At the r2SCAN level, tetragonal ordered HfGe0.5Si0.5O4 (I-4) shows an a of 4.780 Å, a unit-cell edge length c of 10.45 Å, a volumetric mass density of 8.147 g/cm^3, a mean distance to the closest neighbouring atom of 1.781 Å and an average distance d_avg from Hf to the 8 nearest atoms of 2.186 Å.
According to PBEsol, hexagonal CeCuSn (P63/mmc) has a volume of 22.3 Å³ per atom. Measurements on it find a volume of 23.84 Å³/atom (diffraction).